Formula  Space group  Theory  Remark  ΔHf [eV/atom]  measured
intermetallic Ca₂Pt₂Zn  Immm  HSE06 hybrid DFT  -  -0.9  -
intermetallic Pt₂Al₃  P-3m1  GGA-PBEsol  -  -1.0  formation enthalpy = -475 kJ/mol (quoted from the de Boer and Pretorius compilations)
cobalt niobium germanide (Co₂NbGe₂)  P4/mbm  AM05  doubtful: it includes the strain energy of another functional's geometry  -0.3  -
V4GaPb  P4/mmm  PET-MAD-S 1.6 (machine-learned potential)  -  0.0  -